## BaBrI in F-43m, no. 216, at 8 GPa
DFT (PBEsol) results
calculated electronic band gap: 3.76 eV
lab value: BaBrI (Pnma) at ambient pressure: band gap = 5.58 eV (measured exciton peak)

## Hf2Zr4CB5 in P3m1, no. 156
DFT (PBEsol) results
calculated electronic band gap: 0.00 eV

## MoSeTe in P-6m2, +3.6% biaxial strain in the (0001) plane, other dimensions held
GW (G0W0 from LDA) results
remark: doubtful: the step to a band edge, which was taken from another method's bands, may not hold here
calculated electronic band gap: 0.48 eV

## LiSbSe2 in Cmme, no. 67
DFT (PBE) results
calculated electronic band gap: 0.00 eV

## WTiS2Se2 in P-6m2, no. 187
GFN1-xTB (tight binding) results
remark: doubtful: so small a gap may close between the k-points
calculated electronic band gap: 0.04 eV

## CuPt-ordered In2PAs, -1% uniaxial strain along [0001]
PBE0 results
calculated electronic band gap: 1.26 eV

## Janus SnSSe in P3m1, P3m1 order with 50% unlike pairs
HSE06@PBE results
calculated electronic band gap: 1.60 eV
lab value: SnSSe (alloy, P-3m1): band gap = 1.59 eV (nanostructure, diffuse reflectance)

## Ni2GaAs in Pmc21, no. 26, -1% biaxial strain in the (001) plane
DFT (PBEsol) results
calculated electronic band gap: 0.00 eV

## Hg2Zn3SeTe4 in Imm2, no. 44, +3% biaxial strain in the (001) plane
DFT-LDA results
remark: doubtful: the gap is so narrow that the bands may be crossed or inverted
calculated electronic band gap: 0.07 eV

## InScAl2N4 in P-42m, no. 111, on the lattice of InGaAl2N4
hybrid DFT (HSE06) results
calculated electronic band gap: 3.83 eV

## Ga4NP3 in P-4m2, no. 115
PBE0@PBE results
calculated electronic band gap: 1.92 eV

## CdAl4As4S in R3m
DFT-LDA results
calculated electronic band gap: 1.32 eV

## K2BaMgP2O8 in P-3m1, no. 164, -0.5% biaxial strain in the (0001) plane
HSE06@PBE results
calculated electronic band gap: 7.37 eV

## CsPbI3 in P4/mbm, -4.5% biaxial strain in the (001) plane
B3LYP results
calculated electronic band gap: 2.03 eV

## PbBi2TiO6 in R3, no. 146
revPBE results
calculated electronic band gap: 2.01 eV

## tungsten(VI) oxide in Ama2, no. 40, on the lattice of CrO3
r2SCANh results
calculated electronic band gap: 3.93 eV
lab value: unstrained WO3 (P21/c): band gap = 2.62 eV